6R-CaSi₂ / revPBE / volume per atom 22 Å^3/atom; vs lab value: CaSi2 (P-3m1): volume 22.25 Å³/atom (diffraction)
Ag2In2AsF (P4mm), at 10 GPa / r2SCAN / volume per atom 18 Å^3/atom
Ti₄CN₃ (No. 47), +1.5% biaxial strain in the (001) plane / GFN1-xTB (tight binding) / volume per atom 10 Å^3/atom
MgCuO₂ (No. 187) / PBE / volume per atom 11 Å^3/atom
WMo₂Al (No. 40), +1.2% uniaxial strain along [001] / r2SCAN / volume per atom 15 Å^3/atom
Mg5In2 (C2/m) / PET-MAD-S 1.6 (machine-learned potential) (remark: doubtful) / volume per atom 23 Å^3/atom
Cu₂ZnSnSe₄ (No. 121) / PET-OMat-S+D3(BJ) (machine-learned potential) / volume per atom 23 Å^3/atom; vs lab value: volume 22.93 Å³/atom (diffraction)
PbGe₂Te₃ (No. 164), -0.5% biaxial strain in the (0001) plane / PBEsol / volume per atom 28 Å^3/atom